{"formula": "LaVO4", "sg": "I41/a, no. 88", "xc": "PBEsol", "frequency of the highest optical mode at Γ in the computed cell [cm^-1]": 835.3}
{"formula": "Mg2Cd2HgTe5", "sg": "Imm2, no. 44", "xc": "r2SCAN", "longest Hg bond length in the first coordination shell [Å]": 2.853}
{"formula": "NbSi2", "sg": "Cmcm, no. 63", "xc": "r2SCAN+SOC", "volume [A^3/atom]": 15, "observed": "NbSi2 (P6222): volume 14.60 Å³/atom (diffraction)"}
{"formula": "Ba4Se3Te", "sg": "I4/mmm, no. 139", "xc": "r2SCAN+D3(BJ)", "remark": "doubtful", "me* [m0]": 0.40}
{"formula": "Mg2Zn3Te5", "sg": "Imm2, no. 44", "xc": "r2SCAN", "volumetric mass density [g/cm³]": 4.793, "average nearest-neighbor distance [Å]": 2.677, "a-axis lattice constant [Å]": 4.412, "cell parameter along the b axis [Å]": 22.22, "c lattice constant [Å]": 6.238, "Te-site bond length averaged over the 4 nearest neighbours [Å]": 2.710}
{"formula": "InAlPSb", "sg": "R3m, no. 160", "xc": "PBEsol", "volume [A^3/atom]": 27}
{"formula": "B2NP", "sg": "R3m, no. 160", "xc": "HISS", "computed Eg^dir [eV]": 2.961}
{"formula": "W4Si3Ge5", "sg": "Imm2, no. 44", "xc": "PET-OMAD-S (machine-learned potential)", "frequency of the lowest Γ-point optical mode (negative values denote imaginary frequencies) [cm^-1]": 130.8}
{"formula": "ZnCd2C3N6", "sg": "C2/m", "case": "+2% biaxial strain in the (010) plane", "xc": "HSE06+BSE", "lowest direct exciton binding energy [eV]": 0.569, "refractive index at 589 nm including excitonic effects": 2.186}
{"formula": "V2ReCuAs2", "sg": "Imma, no. 74", "xc": "r2SCAN", "computed band-gap energy [eV]": 0.0}
{"formula": "SrTa2Pt2", "sg": "I4/mmm", "xc": "LDA", "volume [A^3/atom]": 21}
{"formula": "PbSiGe6", "sg": "I-4", "xc": "LDA", "D(E) averaged from about 0.2 eV below to about 0.2 eV above EF [states/eV per atom]": 0.012}
{"formula": "Te2O2I7Br", "sg": "P1, no. 1", "xc": "rVV10", "enthalpy of formation [eV atom⁻¹]": -0.6}
{"formula": "MgCN2", "sg": "P63/mmc, no. 194", "case": "+2.25% shear deformation between [1-100] and [0001]", "xc": "GW (G₀W₀@PBEsol)", "computed band-gap energy [eV]": 6.1}
{"formula": "CaAs2N4", "sg": "Cc, no. 9", "xc": "PET-OMat-S (machine-learned potential)", "G_VRH [GPa]": 38.97, "VRH Young's modulus [GPa]": 97.76, "frequency of the highest optical mode at Γ in the computed cell [cm^-1]": 940.8, "Poisson's ratio (Hill)": 0.255, "polycrystalline longitudinal sound velocity [km/s]": 5.400, "aggregate shear-wave velocity VS [km/s]": 3.099}
{"formula": "Cd3Pt4Li", "sg": "I4/mmm", "xc": "r2SCAN", "D(E) averaged from about 0.2 eV below to about 0.2 eV above EF [states/eV per atom]": 0.296}
{"formula": "V2Pd", "sg": "Fmmm, no. 69", "xc": "HSE06", "remark": "doubtful: it includes the strain energy of another functional's geometry", "energy relative to the P4/nmm phase [meV per atom]": 53.47}
{"formula": "AuSnSb", "sg": "F-43m, no. 216", "xc": "LDA", "remark": "doubtful", "D(E) averaged from about 0.2 eV below to about 0.2 eV above EF [states/eV per atom]": 0.338}
{"formula": "LiTi2C", "sg": "Cm, no. 8", "xc": "HSE06", "D(E) averaged from about 0.4 eV below to about 0.4 eV above EF [states/eV per atom]": 0.607}
{"formula": "KBiSTe", "sg": "R3m, no. 160", "xc": "GW (G₀W₀@r2SCAN)", "computed band-gap energy [eV]": 2.2}
{"formula": "TaNiGa", "sg": "F-43m, no. 216", "case": "under biaxial strain of +2% in the (001) plane", "xc": "B1WC", "computed Eg^dir [eV]": 0.595, "strain energy per atom [meV per atom]": 12.00, "direction-averaged in-plane stress σip (positive for tension) [GPa]": 6.572}
{"formula": "V6CoSe2", "sg": "P-62m", "xc": "PBEsol", "volume [A^3/atom]": 13}
{"formula": "Cu5Ge", "sg": "Cmmm", "case": "on the lattice of Cu5Si", "xc": "LDA", "computed band-gap energy [eV]": 0.0}
{"formula": "Ag2AlGaSSe3", "sg": "P1", "xc": "LDA", "enthalpy of formation [eV atom⁻¹]": -0.6}
{"formula": "Ba2Al3Si", "sg": "P-6m2, no. 187", "xc": "PBEsol", "remark": "doubtful", "c-axis ρe-ph at room temperature [micro-ohm cm]": 641.2}
{"formula": "Ca2RhNiZn", "sg": "Cm, no. 8", "xc": "HSE06", "volume [A^3/atom]": 20}
{"formula": "GeSi6C", "sg": "P-42m, no. 111", "xc": "vdW-DF2", "remark": "doubtful: it includes the strain energy of another functional's geometry", "enthalpy of formation [eV atom⁻¹]": 0.2}
{"formula": "Ta4AgPd5", "sg": "Cmmm, no. 65", "xc": "PET-OMat-S (machine-learned potential)", "G_VRH [GPa]": 51.47, "VRH Young's modulus [GPa]": 140.4, "Poisson's ratio (Hill)": 0.364, "polycrystalline longitudinal sound velocity [km/s]": 4.175, "aggregate shear-wave velocity VS [km/s]": 1.931, "Debye temperature (elastic) [K]": 254.8}
{"formula": "HfZr3P2", "sg": "I4mm, no. 107", "xc": "PET-OMAD-S (machine-learned potential)", "enthalpy of formation [eV atom⁻¹]": -1.1}
{"formula": "BaGa3Mg", "sg": "I4mm", "xc": "PBEsol", "volume [A^3/atom]": 23}
{"formula": "AgSc2AsSe2", "sg": "I-4m2, no. 119", "xc": "optB88-vdW", "volume [A^3/atom]": 28}
{"formula": "MgLa", "sg": "P4/nmm, no. 129", "xc": "PBEsol", "bulk resistivity × MFP, c direction [10⁻¹⁶ Ω m²]": 12.68}